Task: estimate the GGA-PBEsol result for Ru2BC (space group P-6m2) (1 + 1 superlattice).
Answer: volume 9.8 Å³/atom

Q: What does r²SCAN give for SrLaLiSTe2 (space group Cmcm)?
A: The lattice constant a is 4.477 Å, the lattice constant b is 14.45 Å, the lattice constant c is 10.99 Å, the density is 4.864 g/cm³, the mean distance to the nearest neighbour is 2.791 Å and the mean distance from Li to its 4 nearest neighbours is 2.662 Å.

Task: estimate the GGA-PBEsol result for Ti2AlInN (space group P2/c) (2 + 2 superlattice).
Answer: density of states within about 0.4 eV of the Fermi level 0.518 states/eV per atom

Q: What does PET-OMat-S (machine-learned potential) give for Cr8InGa (space group P4/m) (1 + 1 superlattice) (remark: not the ground state)?
A: The formation energy is 0.16 eV/atom.

Q: What does GGA-PBEsol give for MnFeCo6Ga4 (space group Cmmm, no. 65) (2 + 2 superlattice)?
A: The mean distance from Fe to its 14 nearest neighbours is 2.611 Å.

Task: estimate the HSE result for HfTi6In (space group P-6m2, no. 187).
Answer: theoretical band gap 0.00 eV

Q: What does DFT-LDA give for Y3PAs2 (space group I4/mmm)?
A: The formation energy is -1.69 eV/atom.

Q: What does r²SCAN give for Mo2Ag2CuAl3 (space group P4mm) (remark: doubtful: the average over energy may be far from the value at the Fermi level itself, and can even change the other way)?
A: The density of states within about 0.4 eV of the Fermi level is 0.556 states/eV per atom.

Task: estimate the MACE-MPA-0 (machine-learned potential) result for Co3Pt (space group I4/mmm).
Answer: volume 12.3 Å³/atom

Task: estimate the r²SCAN+rVV10 result for HfVSe4 (space group P-3m1) (remark: doubtful: it includes the strain energy of another functional's geometry).
Answer: formation energy -1.15 eV/atom

Task: estimate the MACE-MPA-0 (machine-learned potential) result for BaLi2O2 (space group I41/amd, no. 141).
Answer: volume 16.3 Å³/atom

Q: What does r²SCAN-L give for Co4Pt2Al3Ga3 (space group Pmmm, no. 47) (1 + 1 superlattice) (remark: doubtful: it includes the strain energy of another functional's geometry)?
A: The formation energy is -0.49 eV/atom.

Q: What does DFT-LDA give for SrIrO3 (space group Cmcm, no. 63)?
A: The net magnetic moment is 0.00 μB/atom.

Q: What does LAK give for β-gallium nitride?
A: The volume is 11.8 Å³/atom.
When GaN (P63mc) is measured, the volume is 11.52 Å³/atom (diffraction).

Task: estimate the r²SCAN result for AgCuCdSnS4 (space group I-4).
Answer: density 4.833 g/cm³, mean distance to the nearest neighbour 2.389 Å, lattice constant a 5.576 Å, lattice constant c 11.73 Å and mean distance from S to its 4 nearest neighbours 2.460 Å

Task: estimate the DFT-LDA result for Fe6RuIr (space group P-3m1) (2 + 2 superlattice).
Answer: density of states within about 0.4 eV of the Fermi level 1.212 states/eV per atom

Q: What does PET-MAD-S 1.6 (machine-learned potential) give for Pt2In3 (space group P-3m1, no. 164)?
A: The formation energy is -0.59 eV/atom.

Q: What does PET-OMAD-S (machine-learned potential) give for MoWB (space group P4/mbm) (1 + 1 superlattice)?
A: The volume is 12.1 Å³/atom.

Task: estimate the r²SCAN result for TaNbGa (space group I4mm, no. 107).
Answer: formation energy -0.20 eV/atom

Task: estimate the PBEsol+D3(BJ) result for B1 zinc oxide.
Answer: longitudinal speed of sound in a polycrystal 6.521 km/s, transverse speed of sound in a polycrystal 3.291 km/s and elastic Debye temperature 518.4 K
Measurements on ZnO (P63mc) find a transverse speed of sound of 2945 m/s (single crystal, thickness shear mode) and a Debye temperature of 440 K (calorimetric, adiabatic calorimetry below 20 K). Measurements on ZnO (hexagonal, point group 6mm, P63mc) find a longitudinal speed of sound of 6400 m/s (single crystal, extensional mode).

Q: What does r²SCAN give for GdRh3C (space group Pm-3m)?
A: The net magnetic moment is 1.40 μB/atom.
Measurements on it find a saturation moment per atom of 1.402 μB (cubic perovskite, powder, in a saturating field, SQUID magnetometry).

Task: estimate the HSE result for CdHgTe2 (space group P4/nmm, no. 129) (2 + 2 superlattice).
Answer: theoretical band gap 0.00 eV

Task: estimate the HSE result for EuLiTeF (space group P4/nmm, no. 129).
Answer: net magnetic moment 1.75 μB/atom

Q: What does vdW-DF give for a 2D sheet of Ni2AsSe2 (two layers, parallel, Se over Se)?
A: The density of states within about 0.2 eV of the Fermi level is 0.538 states/eV per atom.

Q: What does r²SCAN give for HfTiNb4 (space group Amm2) (1 + 1 superlattice)?
A: The formation energy is 0.07 eV/atom.

Task: estimate the r²SCAN+D3(BJ) result for a 2D sheet of SrH2S2 (two layers, parallel, H over S).
Answer: binding energy of the two layers 0.236 J/m²

Q: What does MS2 give for TiGeO4 (space group I41/amd, no. 141) (remark: doubtful: it includes the strain energy of another functional's geometry)?
A: The formation energy is -2.31 eV/atom.

Task: estimate the GGA-PBEsol result for BaZnBiH (space group P3m1, no. 156).
Answer: formation energy -0.61 eV/atom

Task: estimate the PET-OMat-S (machine-learned potential) result for Cs5KSbAs (space group P3m1, no. 156) (2 + 2 superlattice).
Answer: shear modulus (Hill average) 4.82 GPa, Young's modulus (Hill average) 12.29 GPa, Poisson's ratio (Hill average) 0.275, longitudinal speed of sound in a polycrystal 2.087 km/s, transverse speed of sound in a polycrystal 1.163 km/s and elastic Debye temperature 103.0 K

Task: estimate the PBEsol+DMFT result for LiRuNiGa (space group F-43m, no. 216).
Answer: largest lasting moment of a d shell in the paramagnet 0.201 μB, largest instantaneous moment of a d shell 1.444 μB and mass enhancement of the quasiparticles 1.346

Task: estimate the r²SCAN result for Cd2Ti4SiC (space group P2/m, no. 10) (1 + 1 superlattice).
Answer: formation energy -0.36 eV/atom

Q: What does r²SCAN give for Si2SnGe (space group P-4m2, no. 115) (2 + 2 superlattice)?
A: The volume is 24.2 Å³/atom.